Calculated properties

ZrCrN$_{2}$ [P4/mmm] / DFT (PBE) (remark: without LO-TO splitting) / highest zone-center phonon frequency 541 cm-1
NbS$_{2}$ (niobium disulfide) [P6$_{3}$/mmc] / PBE+D3(BJ) (remark: without LO-TO splitting) / highest zone-center phonon frequency 410 cm-1; vs lab value: NbS2 (3-layer polytype, R3m): highest zone-centre phonon = 450 cm⁻¹ (Raman spectroscopy)
Al$_{2}$O$_{3}$ (alumina) [R3m], +0.75% biaxial strain in the (0001) plane / rigid-ion Morse (force field) (remark: without LO-TO splitting) / highest zone-center phonon frequency 877 cm-1; vs lab value: unstrained Al2O3 (corundum, R-3c): highest zone-centre phonon = 751 cm⁻¹ (ceramic, Raman backscattering)
MgZnAsF [P3m1], at 6 GPa / DFT (PBEsol) (remark: without LO-TO splitting) / highest zone-center phonon frequency 428 cm-1